Computed values

When V_Cd⁰ (site 3 of 4) in Cd₄S₃Se (space group P3m1) (32-atom cell, from the pure elements) is calculated with MACE-MPA-0 (machine-learned potential), the defect formation energy is 2.7 eV.

We ran r2SCAN on Hf substituting for Sr in cubic perovskite SrFeO3 (space group Pm-3m) (1 in 7) (remark: doubtful: the result may have an error that comes from the set-up or the analysis) and found that its mean dopant–neighbour distance over the 12 closest atoms is 2.527 Å.

We ran HISS+SOC on a (100) slab of CaBiO₂I (space group I4mm) (6.0 Å film) (remark: doubtful: it includes the strain energy of another functional's geometry) and found that its surface energy σ is 0.8 J/m².

When a neutral Mg-on-Cl antisite (next to 2 Mg and 1 Mn) in a sheet of Mg2MnCl6 (27-atom cell) is calculated with HSE06 (remark: doubtful), the conduction band minimum below the vacuum level is 3.1 eV.

We ran HSE06 on a (010) slab of NaMn₃O₆ (space group C2/m) (16.9 Å film) and found that its net spin moment is 0.9 μB per atom.

When V_Ir⁰ in IrB₃ (space group P6₃/mmc) (32-atom cell, Ir-rich) is calculated with MACE-MPA-0 (machine-learned potential), the defect formation energy is 1.4 eV.

We ran rVV10 on a 2D form of CrPS₃Te (space group C2/m) (2 layers) (remark: doubtful) and found that its directional harmonic mean hole mass ⟨1/mh*⟩⁻¹ is 2.440 m_e.

When a (10-10) slab of NiPbF₆ (space group R-3) (6.0 Å film) is calculated with PBEsol, the E_vac − E_VBM is 7.7 eV.

We ran LDA on a (11-20) slab of MgPb₂SSe₂ (space group P3m1) (10.2 Å film) (remark: doubtful: it includes the strain energy of another functional's geometry) and found that its surface energy σ is 0.6 J/m².

When V_Cu⁰ in Y₂Ir₄CuP₃ (space group P-4m2) (40-atom cell) is calculated with r2SCAN, the D(E) averaged from about 0.4 eV below to about 0.4 eV above EF is 0.296 states/eV per atom.

When V_Te⁰ (site 3 of 3) in Ba₂CdTe₃ (space group Pnma) (48-atom cell, from the pure elements) is calculated with MACE-MPA-0 (machine-learned potential), the defect formation energy is 2.2 eV.

When InGaAl₈As₈Sb₂ (space group Pm) is calculated with HSE06, the In–neighbour distance averaged over the 4 closest atoms is 2.605 Å and the Ga–neighbour distance averaged over the 4 closest atoms is 2.471 Å.

We ran HSE12s on Zr₃SiO (space group Cmcm) and found that its D(E) averaged from about 0.2 eV below to about 0.2 eV above EF is 0.276 states/eV per atom.

We ran TM on a 2D form of BiRhBr₆ (space group C2) (1 layer) (remark: doubtful: it includes the strain energy of another functional's geometry) and found that its formation energy per atom is -0.7 eV atom⁻¹.

When a neutral As vacancy (site 5 of 7) in In6Ga2As7Sb (space group Cm) (48-atom cell, from the pure elements) is calculated with r2SCAN+D3(BJ) (remark: doubtful: it includes the strain energy of another functional's geometry), the defect formation energy is 2.9 eV.

We ran r2SCAN on a (100) slab of Fe₂Ir (space group C2/m) (16.7 Å film) and found that its net spin moment is 2.2 μB per atom.

We ran PBEsol+D3(BJ) on Hg_Al in In₃AlPAs₃ (space group Pmm2) (1 in 4) and found that its computed occupied-unoccupied gap is 0.000 eV.

When Pd_La⁰ (next to 12 Si) in La₂PdSi₃ (space group P6/mmm) (24-atom cell) is calculated with r2SCAN, the D(E) averaged from about 0.4 eV below to about 0.4 eV above EF is 0.423 states/eV per atom.

We ran PBEsol on a (110) slab of Fe₂Pt₅Ni₃ (space group P4/mmm) (7.6 Å film) and found that its workfunction is 5.3 eV.

We ran PBEsol+DMFT on YMnCrSi₂ (space group I-4m2) and found that its largest paramagnetic-state d-shell local moment at long times is 2.618 Bohr magnetons and its largest instantaneous d-shell magnetic moment is 3.129 Bohr magnetons.

We ran PET-OMat-S (machine-learned potential) on V₃W₃Cr₂ (space group Immm) (remark: without LO-TO splitting) and found that its highest optical phonon frequency at Γ is 304 cm⁻¹.

When a (001) slab of Ba₄PdAu (space group C2/c) (9.5 Å film) is calculated with r2SCAN, the average nearest-neighbor distance ⟨dNN⟩ is 3.140 Å, the film thickness measured between the outermost atomic centers is 6.570 Å and the closest atom–atom distance is 3.080 Å.

When Ru substituting for Pd in A15 V3Pd (space group Pm-3n) (1 in 8) is calculated with SevenNet-0 (machine-learned potential), the substitution energy is -0.6 eV.

When a (110) slab of NbVCo₂ (space group P4/mmm) (5.9 Å film) is calculated with PBEsol, the average nearest-neighbor distance ⟨dNN⟩ is 2.403 Å, the film thickness measured between the outermost atomic centers is 4.138 Å and the closest atom–atom distance is 2.253 Å.

We ran HSE06 on N_C⁰ in Ti₄Si₂CN (space group P-3m1) (32-atom cell, from the pure elements) (remark: doubtful: it includes the strain energy of another functional's geometry) and found that its defect formation energy is -1.7 eV.

When BaIn₂O₄ (space group Fd-3m) is calculated with MS-B86bl, the cell volume per atom is 16 Å³ per atom. In experiments on BaIn2O4 (P21/c), the volume is 14.68 Å³/atom (diffraction).

When LaNi₂BiAs (space group P4/nmm) is calculated with PBEsol, the formation energy per atom is -0.7 eV atom⁻¹.

We ran PET-OMAD-S (machine-learned potential) on La4ZnAl2 (space group R-3m) and found that its cell volume per atom is 29 Å³ per atom.

We ran PBEsol on a (110) slab of ScIrGa₂ (about 8 Å thick (on the ordered crystal's own axes)) and found that its unit cell dimension a is 5.235 Å, its length of lattice vector b is 6.548 Å, its average nearest-neighbor distance ⟨dNN⟩ is 2.515 Å and its vertical distance between the top and bottom atoms is 6.377 Å.

When a (100) slab of SrMgZnGa₂ (space group I-4m2) (4.4 Å film) is calculated with HSE12s, the computed energy gap is 0.0 eV.

When a (100) slab of Ru₅Pt₄ (space group I4/mmm) (8.1 Å film) is calculated with PBEsol, the D(E) averaged from about 0.2 eV below to about 0.2 eV above EF is 1.196 states/eV per atom.

When a (110) slab of LiMnF₄ (space group P2₁/c) (8.5 Å film) is calculated with PBEsol, the surface energy σ is 0.6 J/m².